Relaxed structures from a DFT study of Sr on Ga's site in GaSb (F-43m)

They can include metastable forms and reference structures, such as a clean host or a free molecule. Learned potentials proposed many of the starting structures, and made any amorphous part.

A periodic cell (Ga26Sb27Sr, charge -1), relaxed in DD-RSH-CAM:
54
Lattice="9.157 0 -9.157 0 9.157 -9.157 9.157 9.157 0" pbc="T T T"
Ga 12.006 12.001 -18.283
Ga 15.194 15.201 -18.051
Sb 10.239 10.301 -17.233
Sb 13.58 13.582 -16.809
Sb 16.788 16.797 -16.525
Ga 11.992 9.264 -15.48
Ga 9.193 12.004 -15.464
Ga 15.237 12.207 -15.263
Ga 12.194 15.221 -15.275
Ga 9.18 6.073 -15.155
Ga 6.076 9.174 -15.143
Sb 13.6 10.667 -13.872
Sb 10.66 13.587 -13.884
Sb 10.726 7.677 -13.725
Sb 7.65 10.737 -13.699
Sb 16.772 13.714 -13.724
Sb 13.719 16.749 -13.741
Ga 9.426 15.21 -12.266
Ga 9.201 3.161 -12.199
Ga 6.116 6.106 -12.197
Ga 12.281 6.197 -12.168
Ga 3.166 9.178 -12.226
Ga 9.167 9.166 -12.2
Ga 15.242 9.473 -12.232
Ga 12.208 12.207 -12.235
Ga 6.157 12.294 -12.161
Sb 10.757 4.642 -10.655
Sb 7.642 7.64 -10.672
Sb 4.622 10.74 -10.661
Sb 10.702 10.696 -10.666
Sb 13.747 13.713 -10.698
Sb 10.943 16.806 -10.661
Sb 13.823 7.705 -10.622
Sb 16.876 10.921 -10.592
Sb 7.694 13.809 -10.62
Ga 6.112 3.159 -9.109
Ga 3.164 6.073 -9.128
Ga 9.176 6.123 -9.139
Ga 6.118 9.168 -9.144
Ga 12.25 9.204 -9.112
Ga 9.201 12.229 -9.115
Sb 7.661 4.641 -7.558
Sb 4.594 7.679 -7.584
Sb 10.702 7.663 -7.613
Sb 7.652 10.698 -7.611
Sb 13.786 10.725 -7.585
Sb 10.718 13.777 -7.596
Ga 3.088 3.088 -6.066
Ga 9.206 9.205 -6.063
Ga 6.152 6.197 -6.031
Sb 4.616 4.64 -4.543
Sb 7.696 7.705 -4.489
Sb 10.728 10.726 -4.523
Sr 7.997 7.95 -1.153

A periodic cell (Ga26Sb27Sr, atomic moments summing to 0.5 μB), relaxed in r2SCAN+rVV10 with forces of up to 0.18 eV/Å left:
54
Lattice="9.157 0 -9.157 0 9.157 -9.157 9.157 9.157 0" pbc="T T T"
Sb 10.494 10.489 -16.973
Sb 13.62 13.662 -16.804
Sb 16.169 16.412 -16.166
Ga 12.166 9.292 -15.309
Ga 15.25 12.269 -15.248
Ga 9.144 6.093 -15.106
Sb 10.671 13.672 -13.847
Sb 10.691 7.715 -13.724
Sb 13.733 10.722 -13.738
Sb 7.674 10.8 -13.681
Sb 13.733 16.865 -13.744
Sb 16.798 13.672 -13.622
Ga 6.102 6.137 -12.212
Ga 12.196 6.162 -12.192
Ga 9.146 9.192 -12.181
Ga 15.304 9.293 -12.164
Ga 12.222 12.269 -12.222
Ga 9.112 2.984 -12.088
Sb 11.272 16.457 -11.265
Sb 10.686 4.594 -10.688
Sb 7.636 7.644 -10.678
Sb 13.726 7.711 -10.685
Sb 10.69 10.743 -10.689
Sb 13.849 13.671 -10.675
Sb 4.636 10.797 -10.639
Sb 7.675 13.855 -10.644
Sb 16.967 10.499 -10.502
Ga 6.226 2.986 -9.201
Ga 3.209 6.096 -9.174
Ga 9.159 6.105 -9.155
Ga 6.136 9.192 -9.164
Ga 9.164 12.245 -9.151
Sr 9.119 16.984 -9.152
Ga 12.083 2.973 -9.118
Ga 15.114 6.084 -9.143
Ga 12.187 9.196 -9.141
Sb 13.682 10.811 -7.675
Sb 10.647 13.87 -7.672
Sb 7.628 4.595 -7.627
Sb 10.678 7.648 -7.637
Sb 4.595 7.711 -7.621
Sb 7.628 10.744 -7.621
Ga 9.201 2.981 -6.225
Ga 3.032 3.196 -6.126
Ga 12.209 6.13 -6.109
Ga 6.127 6.163 -6.114
Ga 9.177 9.197 -6.125
Ga 6.021 0.286 -6.024
Sb 4.582 4.669 -4.576
Sb 7.632 7.715 -4.584
Sb 10.643 10.81 -4.63
Ga 9.181 6.095 -3.197
Ga 3.144 0.285 -3.146
Ga 6.127 3.184 -3.03

A periodic cell (Ga26Sb27Sr, charge -1), relaxed in r2SCAN+rVV10 with forces of up to 0.14 eV/Å left:
54
Lattice="9.157 0 -9.157 0 9.157 -9.157 9.157 9.157 0" pbc="T T T"
Ga 12.029 12.022 -18.299
Ga 15.195 15.201 -18.069
Sb 10.286 10.348 -17.188
Sb 13.592 13.593 -16.808
Sb 16.771 16.776 -16.509
Ga 12.017 9.252 -15.454
Ga 9.176 12.025 -15.442
Ga 15.237 12.21 -15.261
Ga 12.195 15.218 -15.273
Ga 9.179 6.067 -15.151
Ga 6.071 9.169 -15.139
Sb 13.614 10.671 -13.858
Sb 10.659 13.598 -13.873
Sb 10.715 7.671 -13.721
Sb 7.646 10.726 -13.697
Sb 16.772 13.715 -13.725
Sb 13.717 16.751 -13.742
Ga 9.407 15.21 -12.266
Ga 9.197 3.168 -12.203
Ga 6.114 6.106 -12.199
Ga 12.272 6.19 -12.172
Ga 3.168 9.174 -12.23
Ga 9.168 9.167 -12.194
Ga 15.243 9.453 -12.232
Ga 12.21 12.211 -12.235
Ga 6.152 12.284 -12.166
Sb 10.746 4.644 -10.659
Sb 7.64 7.637 -10.674
Sb 4.624 10.729 -10.666
Sb 10.704 10.699 -10.668
Sb 13.746 13.715 -10.698
Sb 10.957 16.786 -10.679
Sb 13.793 7.704 -10.621
Sb 16.856 10.939 -10.611
Sb 7.693 13.779 -10.621
Ga 6.107 3.167 -9.113
Ga 3.167 6.068 -9.13
Ga 9.177 6.127 -9.138
Ga 6.124 9.168 -9.144
Ga 12.242 9.211 -9.104
Ga 9.207 12.222 -9.109
Sb 7.657 4.643 -7.568
Sb 4.596 7.675 -7.595
Sb 10.705 7.66 -7.61
Sb 7.651 10.7 -7.608
Sb 13.789 10.727 -7.582
Sb 10.72 13.777 -7.594
Ga 3.088 3.087 -6.067
Ga 9.215 9.213 -6.07
Ga 6.147 6.191 -6.042
Sb 4.616 4.639 -4.543
Sb 7.697 7.705 -4.52
Sb 10.731 10.73 -4.52
Sr 7.998 7.951 -1.151
